Computed values

With DFT-r2SCAN, we obtain for CdAu<sub>2</sub>GeS<sub>2</sub>Se<sub>2</sub> [C2] an ε(0) of 8.2.
Calculations on SrSnF<sub>6</sub> [R-3] with DFT-PBEsol yield an ε(0) of 16.1.
Calculations on barium calcium tungsten oxide [C2/m] with DFT-r2SCAN yield an ε(0) of 26.1.
As measured, CaV2O6 (C2/m) has a static permittivity of 10.2 (ceramic, microwave frequency). With DFT-r2SCAN, we obtain for calcium metavanadate [C2/m] an ε(0) of 11.2.
With DFT-r2SCAN, we obtain for ordered CaGa<sub>2</sub>Se<sub>1.5</sub>S<sub>2.5</sub> [Pm] an ε(0) of 11.4.
With DFT-PBEsol, we obtain for ordered MgSi<sub>0.75</sub>Ge<sub>0.25</sub>N<sub>2</sub> [P1] (-1.2% [010] uniaxial strain) an ε(0) of 8.9.
With DFT-PBEsol, we obtain for KNaPH [P3m1] an ε(0) of 12.5.
In the lab, SrZrO3 (orthorhombic perovskite, Pnma) shows a static permittivity of 32 (300 K, parallel-plate capacitance). With DFT-r2SCAN, we obtain for SrZrO3 [C2/m] an ε(0) of 13.1.
With DFT (LDA), we obtain for PNS [I2<sub>1</sub>2<sub>1</sub>2<sub>1</sub>] an ε(0) of 9.0.
With r2SCAN+D4, we obtain for Rb2Ca2SbBi [P4mm] (-1.5% uniaxial strain along [100]) an ε(0) of 10.4.
Calculations on Sr<sub>2</sub>La<sub>2</sub>O<sub>2</sub>Te<sub>3</sub> [C2/m] with DFT-r2SCAN yield an ε(0) of 16.2.
Calculations on GaNbO4 [C2/m] (+1.5% biaxial strain in the (001) plane) with DFT-r2SCAN yield an ε(0) of 17.6.
Calculations on LiRhS2 [P-3m1] with DFT-PBEsol (remark: doubtful) yield an ε(0) of 19.0.
With r2SCAN+D3(BJ)-ATM, we obtain for SnGeSiO<sub>6</sub> [P312] (biaxial ε<sub>∥</sub> = -4.5%, (0001) plane) an ε(0) of 10.4.
With DFT-PBEsol, we obtain for LuCuSnS<sub>3</sub> [P2<sub>1</sub>/m] an ε(0) of 38.1.
Calculations on ScTl<sub>2</sub>InCl<sub>6</sub> [R3] with DFT-PBEsol yield an ε(0) of 14.4.
Calculations on ordered K<sub>0.5</sub>Rb<sub>0.5</sub>LiTe [P4mm] with r2SCAN+D4 yield an ε(0) of 7.9.
Calculations on ordered Ga<sub>0.5</sub>Al<sub>0.5</sub>N [P4/mmm] (+1.5% [100] uniaxial strain) with DFT-PBEsol yield an ε(0) of 33.1.
Calculations on LaLu<sub>3</sub>O<sub>6</sub> [Pmn2<sub>1</sub>] ((100) in-plane biaxial strain of +2%, no out-of-plane cell relaxation) with DFT-PBEsol yield an ε(0) of 30.7.
Experimentally, unstrained HfSiO4 (I41/amd) has a static permittivity of 9.71 (powder, LCR meter at 1 MHz). Calculations on hafnon (hafnium(IV) silicate) (biaxial ε<sub>∥</sub> = +3%, (001) plane) with DFT-r2SCAN yield an ε(0) of 12.4.
With DFT-PBEsol, we obtain for Cs5H4F [R-3m] an ε(0) of 9.8.
Calculations on Rb2MgCl4 [I4/mmm] with DFT-r2SCAN yield an ε(0) of 6.7.
With r2SCAN+D3(BJ), we obtain for K4H3F [I4/mmm] an ε(0) of 6.5.
Calculations on KAgF<sub>2</sub> [P6<sub>3</sub>/mmc] with DFT-PBEsol yield an ε(0) of 8.8.